DFT results

compound, symmetry, experimental value, method, elastic shear modulus [GPa], Young modulus [GPa], Poisson coefficient, ρ_calc [g cm⁻³], bulk modulus B [GPa], universal anisotropy index A^U
Al2CuSr2, Immm, -, r2SCAN, 23.3, 57.6, 0.24, 3.71, 35.5, 1.1
troilite (iron monosulfide), P-62c, "density 4.74 g/cm³ (α), bulk modulus 73 GPa (300 K, compression data)", r2SCAN, 29.5, 79.2, 0.34, 4.84, 84.5, 1.4
Pr3Si2O8Cl, C2/c, -, r2SCAN, 51.4, 134, 0.30, 5.28, 112, 0.23
Li3Sr2C6O6N6F, P63/m, -, r2SCAN, 32.0, 83.5, 0.30, 3.14, 68.7, 3.0
NbTiLaGe2, I-4m2, -, r2SCAN, 54.5, 139, 0.28, 6.79, 105, 1.5
potassium thiobenzoate (C7H5KOS), C2/c, -, r²SCAN+rVV10, 6.3, 16.6, 0.31, 1.64, 14.7, 0.48
TlGa(SeO4)2, C2/m, -, r2SCAN, 22.0, 55.4, 0.26, 5.09, 30.4, 1.8
ScPrSi, I4/mmm, -, r2SCAN, 47.7, 117, 0.22, 4.75, 70.2, 0.24
C23H29O4P, P1, -, r²SCAN+rVV10, 4.1, 10.9, 0.33, 1.26, 10.3, 1.2
SrMg7Zn5, Imm2, -, r2SCAN, 32.7, 80.3, 0.23, 3.75, 49.0, 0.14
SrCdSe2O6, P21/c, -, r2SCAN, 16.7, 43.2, 0.29, 4.59, 33.4, 1.1
ZnPdCaBa, R3m, -, r²SCAN+rVV10, 9.0, 24.2, 0.34, 4.48, 23.5, 1.6
Mg2Al4Si5O18, Cccm, "shear modulus 45 GPa (cordierite, ceramic), Young's modulus 138 GPa (cordierite, ceramic, 298 K), Poisson's ratio 0.31 (cordierite, ceramic, 296 K), density 2.53 g/cm³ (cordierite, ceramic); Mg2Al4Si5O18 (cordierite): bulk modulus 117 GPa (ceramic, derived from measured Young's and shear moduli, 97% dense, resonance)", r2SCAN, 54.4, 144, 0.32, 2.50, 133, 0.07
Y4As2PS, P2/m, -, r2SCAN, 61.2, 149, 0.22, 5.05, 87.7, 0.47
Al2ZnPt2PdZr3, Amm2, -, r2SCAN, 47.7, 130, 0.36, 9.34, 156, 5.1
ZnCu4Y, F-43m, -, r2SCAN, 45.9, 122, 0.33, 7.79, 117, 0.18